Calculated properties

Formula; Space group; Case; Functional; Remark; Result; lab value
Cd1 Se1 Te2 Zn2; P2; -; r2SCAN meta-GGA; -; lowest ω_opt(Γ) (< 0 if imaginary) 28.02 cm^-1; -
MgPb2SnS4; P2/m; -; DFT (PBEsol); -; compression modulus 63 GPa; -
NiAlP; F-43m; -; HISS; -; calculated band gap Eg 0.00 eV; -
Fe5 Ni1; P4/mmm; +1.5% uniaxial deformation along [001]; rev-vdW-DF2; not the ground state; net magnetic moment μ 2.12 μB/atom; -
Co3 Ru1 Zr2; R-3m; -; HISS; "doubtful: the cells may be in different spin or electronic states, so their differences needn't come from the stated change; without LO-TO splitting"; ω_max(Γ) 325 cm^-1; -
GaAlP2; P-4m2; at 6 GPa; DFT (PBEsol); -; "lowest ω_opt(Γ) (< 0 if imaginary) 101.7 cm^-1; directionally averaged lattice thermal conductivity κL at 300 K 49.88 W/mK; basal-plane (⊥ c) lattice thermal conductivity at T = 300 K 51.95 W/mK; c-axis lattice thermal conductivity at 300 K 45.75 W/mK; average κL at 300 K (isotopically pure) 51.00 W/mK"; -
Cd3 Se4 Zn1; Amm2; +2.4% shear, axes [010] and [100]; HSE06 hybrid DFT; -; lowest ω_opt(Γ) (< 0 if imaginary) 37.43 cm^-1; -
NaRhTe2; P-3m1; -; DFT (PBEsol); -; ΔHf -0.57 eV/atom; -
B2 IrAl; Pm-3m; -1.5% uniaxial deformation along [001]; r2SCAN meta-GGA; -; lowest ω_opt(Γ) (< 0 if imaginary) 297.1 cm^-1; -
Hf1 Mo1 Ni1 Ti1; P4mm; -; rSCAN; doubtful: it includes the strain energy of another functional's geometry; ΔHf -0.26 eV/atom; -
Ir5 Mo1; Cmmm; under 8 GPa pressure; PBEsol+DMFT; -; "largest long-lived d-shell local moment in the paramagnetic state 0.129 μ_B; max. d-shell μ_inst 1.743 μ_B; m*/m_band 1.024"; -
chalcopyrite AgGaSe2; -; under 1.5 GPa pressure; WC; -; volume 23.9 A^3/atom; AgGaSe2 (I-42d) at ambient pressure: volume 24.26 Å³/atom (diffraction)